Calculated properties

I1 In1 (Cmcm, orthorhombic) by r2SCAN+D4 => atomic volume 36.8 Å3/atom; vs observed: volume = 37.35 Å³/atom (diffraction)